Ga4AsPSb2 (I-4); PET-OMat-S (machine-learned potential); polycrystalline shear modulus in the Voigt-Reuss-Hill approximation 35.50 GPa; E$_{VRH}$ 87.40 GPa; highest Gamma-point phonon wavenumber of the calculated cell 321.4 1/cm; mixing energy relative to Ga$_2$AsSb and Ga$_2$PSb in the I-42d structure 1.351 meV per atom; Poisson's ratio (Voigt–Reuss–Hill average) 0.231; empirically estimated Vickers hardness 5.361 GPa
pyrite-type tin dioxide; r2SCAN; volume 11.1 Å³ per atom [lab value: SnO2 (P42/mnm): volume = 11.92 Å³/atom (diffraction)]
PdPtSTe$_3$ (Cm); SCAN+rVV10; volume 22.0 Å³ per atom
AgIn$_2$NaSe$_3$Te (P1); r2SCAN (remark: doubtful: the cell and its end members may not have kept one structure); mixing energy relative to Ag$_2$In$_2$Se$_3$Te and Na$_2$In$_2$Se$_3$Te in the C2 structure 9.260 meV per atom
Sr2Ag2AsPO8 (Amm2), -1% uniaxial strain along [010]; vdW-DF-C09; calculated bandgap energy 1.64 eV
AlScIn$_2$N$_4$ (aluminum scandium indium nitride) (Cmmm); r2SCAN; lattice parameter a 6.345 Å; lattice parameter b 8.955 Å; c-axis lattice parameter 3.187 Å; crystal density 6.558 g/cm3; mean nearest-neighbour distance 2.187 Å
CeZrPd$_2$Sb$_2$ (cerium zirconium palladium antimonide) (P-3m1); MACE-MPA-0 (machine-learned potential) (remark: not the ground state); lowest optical phonon frequency at Γ (imaginary shown as negative) 65.62 1/cm
intermetallic Zr$_4$CdGa (I422), -1% uniaxial strain along [110]; PBEsol; lowest optical phonon frequency at Γ (imaginary shown as negative) 85.09 1/cm
Hf$_2$S$_3$Se (Pm), -0.75% biaxial strain in the (100) plane; rVV10 (remark: without LO-TO splitting); maximum zone-center phonon frequency (no LO-TO splitting) 314 1/cm
ScNb2Mo (Immm); PBEsol; bulk modulus B 142 GPa
Hg5S4Te (R3m); LDA (remark: doubtful: it includes the strain energy of another functional's geometry); formation energy from the elements -0.17 eV atom⁻¹
LuTaS$_4$ (lutetium tantalum sulfide) (C2/c); PBEsol; formation energy from the elements -1.35 eV atom⁻¹